{"formula": "V2MoCr", "sg": "F-43m", "xc": "HSE12s", "calculated band gap [eV]": 0.00}
{"formula": "NaCaBi", "sg": "F-43m, #216", "xc": "GGA-PBEsol", "calculated band gap [eV]": 1.04}
{"formula": "MgCuAl", "sg": "Imma, #74", "case": "at 10 gigapascals", "xc": "HSE", "calculated band gap [eV]": 0.00}
{"formula": "ScHfZnCd", "sg": "P4mm, #99", "xc": "HISS", "calculated band gap [eV]": 0.00}
{"formula": "RbPbIrH6", "sg": "P3m1, #156", "xc": "DD-RSH-CAM", "calculated band gap [eV]": 3.57}
{"formula": "ordered Hg0.5Zn0.5Se", "sg": "P3m1, #156", "xc": "r2SCAN0", "calculated band gap [eV]": 1.42}
{"formula": "ordered Mg0.75Zn0.25Se", "sg": "R-3m, #166", "case": "at 7.5 gigapascals", "xc": "RS-DDH", "calculated band gap [eV]": 1.94}
{"formula": "SnPbO3", "sg": "R3, #146", "expt.": "SnPbO3 (Fd-3m): band gap = 2.8 eV (powder, UV-vis diffuse reflectance)", "xc": "HLE17", "calculated band gap [eV]": 2.23}
{"formula": "stannite Cu2ZnSnS4", "xc": "r2SCAN50", "calculated band gap [eV]": 4.24}
{"formula": "Cd2SiS4", "sg": "I-42m, #121", "case": "+3% strain along [100], no Poisson relaxation", "xc": "r2SCANh", "calculated band gap [eV]": 3.07}
{"formula": "SrCa3S4", "sg": "P4/mmm", "xc": "r2SCANh", "calculated band gap [eV]": 3.44}
{"formula": "SrAlInSnO6", "sg": "R3, #146", "xc": "SOGGA", "calculated band gap [eV]": 2.00}